Calculated properties

formula; space group; case; experiment; theory; remark; result
LiLa2FeO6; R-3; -; -; vdW-DF-cx; not the ground state; "calculated widest gap near the Fermi level 0.621 eV; calculated gap between filled and empty levels 0.621 eV"
monoclinic MgNa4Si2Se6; C2; neutral Cu interstitial defect, periodic cell with 26 atoms; undoped MgNa4Si2Se6 (C2): band gap 2.85 eV (UV-vis-NIR diffuse reflectance); TASK; -; "calculated widest gap near the Fermi level 2.691 eV; calculated gap between filled and empty levels 0.000 eV"
hexagonal PtRu4; P6_3/mmc; -; -; rMS-RPBEl; -; density of states within about 0.2 eV of the Fermi level 0.940 states/eV per atom
monoclinic Sc5S6; C2/m; -; -; PBEsol; without LO-TO splitting; highest zone-center phonon frequency 345 cm⁻¹
tetragonal V2SiO5; I4_1/amd; Al-on-Si substitution, on 1 of 4 sublattice sites; -; r2SCAN+D3(BJ); -; "net spin moment of the cell 15 μB; largest spin moment on one atom 1.578 μB"
Rh2CoAl3; P4/mmm; -; -; r2SCAN; -; "density of states within about 0.4 eV of the Fermi level 0.242 states/eV per atom; spin polarisation near the Fermi level 30.23 %; largest spin moment on one atom 0.676 μB"
monoclinic Nb4TaSe2S2(001) slab; C2/m; 13.9 Å slab; -; PBEsol; -; density of states within about 0.2 eV of the Fermi level 0.519 states/eV per atom
rhombohedral Sn3AuLi2Sr3; R32; -; -; PET-OMAD-S (machine-learned potential); -; formation energy -0.6 eV per atom
InGa2AlP4; Pmm2; neutral P-on-In antisite, 32-atom cell; -; HSE06; -; calculated widest gap near the Fermi level 0.681 eV
monoclinic VCsCl6; C2/m; -; -; r2SCAN; doubtful; mean electron effective mass 2.10 electron masses
tetragonal VHf4N4(110) slab; I4/m; 4.9 Å slab; -; PET-OMat-S (machine-learned potential); -; surface energy 2.4 J/m²
tetragonal Sn7Au6In2Sr4Ge; I-42m; -; -; HSE06; -; calculated band gap 0.0 eV
monoclinic AuCsClF2; C2/m; -; -; PBEsol; doubtful; mean electron effective mass 5.77 electron masses
orthorhombic Pt5Mg2Sb; Pbam; -; -; r2SCAN+rVV10+SOC; -; density of states within about 0.4 eV of the Fermi level 0.353 states/eV per atom
tetragonal Al5Ti4(110) slab; I4/mmm; 18.3 Å slab; -; r2SCAN; -; work function 4.4 eV
tetragonal WV3; P4/mmm; neutral antisite vanadium on the W sublattice, periodic cell with 32 atoms; -; HISS; -; density of states within about 0.4 eV of the Fermi level 1.022 states/eV per atom
triclinic AlGa2In3As6; P1; Si-on-As substitution (site 1 of 3), on 1 of 18 sublattice sites; -; HSE06; -; substitution energy 2.0 eV
monoclinic CuAgLa(001) slab; C2/m; 11.5 Å slab; -; PBEsol; -; work function 3.8 eV
Zr3PdZn2; P4/mmm; (101) surface, 12.5 Å film; -; PBEsol; -; work function 4.0 eV
cubic IrRhMnSi; F-43m; -; -; r2SCAN; -; net magnetic moment 1.3 μB per atom
Ba2Cu2HfS5; C2/m; (010) surface, 7.8 Å film; -; r2SCAN; -; surface energy 0.5 J/m²
cubic MoNb2Ti(110) slab; Fm-3m; 11.3 Å slab; -; r2SCAN; doubtful; density of states within about 0.2 eV of the Fermi level 1.413 states/eV per atom
monoclinic Ca5SrS6(010) slab; C2/m; 12.1 Å slab; -; HISS; -; ionization potential 5.4 eV
tetragonal Zn4Cr(110) slab; I4/m; 8.4 Å slab; -; r2SCAN; -; "density of states within about 0.2 eV of the Fermi level 0.329 states/eV per atom; largest spin moment on one atom 3.624 μB"
orthorhombic CoLa2O4; -; -; -; TM; doubtful: it includes the strain energy of another functional's geometry; formation energy -2.8 eV per atom
tetragonal ZnRu2V; P4/mmm; neutral Zn vacancy, 32-atom host supercell, chemical potentials taken from the elemental phases; -; MACE-MPA-0 (machine-learned potential); -; formation energy 2.1 eV
orthorhombic Rh2Ta; Cmcm; -; -; r2SCAN+D3(BJ)-ATM+SOC; -; calculated band gap 0.0 eV
tetragonal Ge3Si2; I-4m2; -; Si0.4Ge0.6 (alloy, amorphous): optical gap 1.41 eV (film, hydrogenated alloy); DSH; -; "calculated widest gap near the Fermi level 0.933 eV; calculated gap between filled and empty levels 0.933 eV"
SrN; C2/m; O substituting for N (6-fold site), 1 in 16; -; r2SCAN; -; "lattice constant a 13.43 Å; lattice constant b 3.750 Å; lattice constant c 6.703 Å; mean distance from the doped site to its 6 nearest neighbours 2.601 Å; change in volume per atom -1.959 %"
rhombohedral Ir3Ca2Si; R-3m; As-on-Si substitution, on 1 of 4 sublattice sites; -; r2SCAN+SOC; -; density of states within about 0.4 eV of the Fermi level 0.626 states/eV per atom
monoclinic CoSc2SiGe(010) slab; C2/m; 5.9 Å slab; -; LDA; -; density of states within about 0.2 eV of the Fermi level 0.961 states/eV per atom
tetragonal Cu4Pd5W; P4/mmm; neutral W vacancy, periodic cell with 40 atoms; -; PBEsol; -; density of states within about 0.4 eV of the Fermi level 0.782 states/eV per atom